crystal	space group	system	measured	functional	computed band gap [eV]
sodium wolframate (Na2WO4)	P6_3/mmc	-	-	r2SCANh	6.30
Mo2SeS3	P3m1	-	Mo2SeS3 (alloy, P63/mmc): optical gap = 1.79 eV (1 layer, photoluminescence)	hybrid DFT (HSE06)	1.17
BaGe(BO3)2	R-3c	-	-	r2SCAN+rVV10	4.99
LiNiCr4S8	F-43m	-	-	hybrid DFT (HSE06)	0.00
CuGaGeP3	C222_1	-	-	r2SCAN+rVV10	0.00
Ni2MoS5	Pmn2_1	-	-	r2SCAN+rVV10	0.00
Hf3GeC2	R-3m	-	-	DFT (r2SCAN)	0.00
zinc-blende GaAs	F-43m	-	band gap = 1.4 eV (cubic, 298 K)	hybrid DFT (HSE06)	1.36
Fe3GaO6	Pna2_1	-	-	hybrid DFT (HSE06)	3.22
Ta2NbO8	P2	-	-	DFT (r2SCAN)	2.74
Zr5C4Sb	P63/mmc	-	-	DFT (PBEsol)	0.00
CsTiF3	P-6m2	-	-	hybrid DFT (HSE06)	1.48
HfCrSn2	Pmma	non-spin-polarized	-	DFT (r2SCAN)	0.00
RhAu3Sb2	Pm	-	-	r2SCAN+rVV10	0.00
ReBr2Cl2	Cmmm	-	-	r2SCAN+rVV10	0.74
CsRbSrSi4	R3	-	-	hybrid DFT (HSE06)	2.12